crystal	symmetry	case	theory	remark	result	expt.
GdY2Ag3In3	Amm2	+1% isotropic strain within the (001) plane	r2SCAN meta-GGA	-	magnetic moment per atom 0.81 μB/atom	-
ordered Ba0.5Ca0.5YO4	Cm	-	r2SCAN meta-GGA	-	volume per atom 14.8 Å³/atom	-
ordered Cd0.5Zn2.5Ga2	R-3m	-	r2SCAN meta-GGA	-	volume per atom 16.5 Å³/atom	-
Li4Zn3	P6/mmm	-	rMS-RPBEl	-	density of states within about 0.2 eV of the Fermi energy 0.333 states/eV per atom	-
Ge2Bi2Te5	Cm	-	evGW0@PBEsol	-	calculated bandgap energy 0.43 eV	-
Ba6SbP5	P31m	-	PET-OMat-S (machine-learned potential)	without LO-TO splitting	highest Γ-point phonon frequency 334 1/cm	-
Hf4FeZn	P4/mmm	-	DFT (PBEsol)	without LO-TO splitting	highest Γ-point phonon frequency 184 1/cm	-
SrCrO2	P4/mmm	-1% isotropic strain within the (100) plane	optPBE-vdW	-	highest spin moment of any atom 3.030 μ_B; strain-induced change in total energy 2.246 meV per atom; average of the two in-plane principal stresses (tension taken as positive) -2.444 GPa	-
C10H10Cl2CdN6O2	P-1	-	vdW-DF2	-	calculated bandgap energy 2.40 eV	-
Ag2CeN2	P-3m1	+1.2% isotropic strain within the (0001) plane	r2SCAN meta-GGA	-	volume per atom 15.2 Å³/atom	-
Ba3In2Se6	I4/mmm	-	r2SCAN meta-GGA	-	density of states within about 0.4 eV of the Fermi energy 0.169 states/eV per atom	-
AuRh7	Fm-3m	under uniaxial strain of -1.2% in the [110] direction	r2SCAN+rVV10	-	density of states within about 0.2 eV of the Fermi energy 1.554 states/eV per atom; strain-induced change in total energy 2.343 meV per atom; longitudinal stress in uniaxial tension (+) or compression (−) -4.587 GPa	-
ordered Al0.5Ga1.5Si2O7	P1	-	DFT (PBEsol)	-	CBM effective mass 0.41 m₀	-
Pt5Ni2	I4/mmm	under uniaxial strain of +1.5% in the [110] direction	MS-PBEl	-	density of states within about 0.2 eV of the Fermi energy 1.328 states/eV per atom; spin polarisation of the electronic states near the Fermi level -6.13 %; highest spin moment of any atom 0.794 μ_B	-
FeS	P-6m2	-	MS1	not the ground state	magnetic moment per atom 1.89 μB/atom	-
Sr4RhAg3	R-3m	-	PET-MAD-S 1.6 (machine-learned potential)	-	VRH shear modulus G 16.27 GPa; Young's modulus (Voigt–Reuss–Hill average) 42.92 GPa; C11 58.99 GPa; C12 29.83 GPa; C13 27.92 GPa; C33 66.63 GPa	-
SnPTe3	R-3	-	HSE06+D3(BJ)	doubtful: it includes the strain energy of another functional's geometry	ΔHf 0.12 eV atom⁻¹	-
BiNbO4	P2/c	-	DFT (PBEsol)	-	volume per atom 13.0 Å³/atom	BiNbO4 (P-1): volume 13.55 Å³/atom (diffraction)
calcium orthostannate (Ca2SnO4)	Pbam	+3% isotropic strain within the (010) plane	MS-B86bl	-	calculated bandgap energy 2.82 eV	unstrained Ca2SnO4 (Pbam): band gap 5.05 eV
Ba4Ta2O9	P63/m	-	DFT (PBEsol)	-	volume per atom 17.4 Å³/atom	volume 17.83 Å³/atom (diffraction)
In3AlSb4	P4/mmm	-	DFT (PBEsol)	-	ΔHf 0.02 eV atom⁻¹	-
ordered Fe2Si1.5Ge1.5	C222	-	DFT-LDA	doubtful: the gap is so narrow that the bands may be crossed or inverted	calculated bandgap energy 0.11 eV	-
EuNi4Sb2	R-3m	-	HSE06 hybrid DFT	doubtful: it includes the strain energy of another functional's geometry	ΔHf -0.41 eV atom⁻¹	-
Sb4S3	R-3m	+1% biaxial strain in the (0001) plane	BEEF-vdW	-	volume per atom 28.1 Å³/atom	-